Calculated properties

According to DFT (LDA), Pb2Ca2Sb2Se (I4/mmm) (remark: doubtful: it includes the strain energy of another functional's geometry) has an enthalpy of formation of -0.50 eV/atom. At the DFT-PBEsol level, the La-Pd-In-Ga compound LaPdIn₄Ga₂ (P4/mmm, no. 123) shows an enthalpy of formation of -0.47 eV/atom. According to rVV10, bismuth chromium bromide (BiCrBr₆) (C2, no. 5) has an enthalpy of formation of -1.03 eV/atom. At the r2SCAN-L level, lithium germanide (LiGe₂) (R3̄m, no. 166) shows an enthalpy of formation of -0.13 eV/atom. According to DFT (LDA), the Ta-Ti compound TaTi₂ (Cmmm, no. 65) (remark: doubtful: it includes the strain energy of another functional's geometry) has an enthalpy of formation of 0.11 eV/atom. At the DFT-r2SCAN level, BiSr₂PO₆ (Cmc2₁, no. 36) shows an enthalpy of formation of -2.73 eV/atom. At the RPA@r2SCAN level, CuAu-type copper indium sulfide shows an enthalpy of formation of -0.71 eV/atom. Experiment gives CuInS2 (I-42d) a formation enthalpy of -221.7 kJ/mol. According to PET-MAD-S 1.6 (machine-learned potential), lead tin selenide (Pb₇SnSe₈) (Fm3̄m, no. 225) has an enthalpy of formation of -0.65 eV/atom. According to SevenNet-l3i5 (machine-learned potential), Co2Au2CuSb (P-6m2) has an enthalpy of formation of 0.21 eV/atom. According to r2SCAN-L, the Au-Ag-Sn compound AuAgSn₄ (C2/m, no. 12) (remark: doubtful: it includes the strain energy of another functional's geometry) has an enthalpy of formation of 0.04 eV/atom. At the OFR2 level, the Ag-Au-Cu-In compound AgAuCu₃In (P3̄m1, no. 164) (P3̄m1 site ordering, fraction of unlike pairs = 100%) (remark: doubtful: it includes the strain energy of another functional's geometry) shows an enthalpy of formation of 0.00 eV/atom. At the DFT-PBEsol level, cerium iron germanide (CeFeGe₂) (Cmcm, no. 63) shows an enthalpy of formation of -0.55 eV/atom. At the DFT-r2SCAN level, titanium cobalt germanide (TiCo₆Ge₆) (P6/mmm, no. 191) shows an enthalpy of formation of -0.16 eV/atom. According to DFT (LDA), In₃Ga₃As₄Sb₂ (P3m1, no. 156) (remark: doubtful: it includes the strain energy of another functional's geometry) has an enthalpy of formation of -0.14 eV/atom. According to LAK, ZrPd3Si5 (Imm2) (remark: doubtful: it includes the strain energy of another functional's geometry) has an enthalpy of formation of -0.07 eV/atom. According to r2SCAN+rVV10, GeSc₂Te₄ (I4̄m2, no. 119) has an enthalpy of formation of -0.94 eV/atom.